Crystal; Symmetry; System; Functional; Remark; Computed energy band gap [eV]; observed
BeZn₂S₃(11-20) slab; P3m1, No. 156; film thickness 7.3 Å; HSE06@PBE; -; 4.2; -
HfPtGe₂(1 0 0) slab; Pmn2₁, No. 31; film thickness 3.8 Å; PBE; doubtful: the gap is so narrow that the bands may be crossed or inverted; 0.1; -
In₂SeS; Cm, No. 8; 2D sheet, layer number N = 1; PBE+D3(BJ); -; 1.7; -
LaLuO₃; P2₁/m, No. 11; -; HSE06@PBE; -; 5.9; LaLuO3 (perovskite, Pnma): optical gap = 5.6 eV
YMnAl(1 0 0) slab; P4/nmm, No. 129; film thickness 10.5 Å; LDA; -; 0.0; -
2H-MoTe2; P63/mmc; sheet, 1 layer; HSE06@PBE; -; 1.7; MoTe2 (P63/mmc): optical gap = 1.1 eV (nanostructure, 1 layer, absorption spectrum)
rock-salt RbBr(0 0 1) slab; Fm-3m, No. 225; film thickness 13.6 Å; PBEsol; -; 4.3; bulk RbBr (rocksalt, Fm-3m): band gap = 7.4 eV
ScSe; -; thin (001)-oriented layer, ≈8 Å thick, Sc → Mn substitution at the outermost Sc sites; PBEsol; -; 0.0; -
orthorhombic ZnGeN₂; Pna2₁, No. 33; -; LDA; -; 2.0; band gap = 3.2 eV (powder, diffuse reflectance at room temperature)
chalcopyrite MgSiN₂; I-42d, No. 122; -; HSE06@PBE; -; 4.8; MgSiN2 (wurtzite-type superstructure, orthorhombic, Pna21): band gap = 5.6 eV (powder, X-ray absorption and emission spectroscopy)
In₂GaAlAsP₃; Cm, No. 8; -; HSE06@PBE; -; 1.8; -
hexagonal graphite (C); -; 2D sheet, layer number N = 1; PBEsol; -; 0.0; C (P63/mmc): band gap = 0.0 eV (film, 1 layer, electrical transport in field-effect transistors)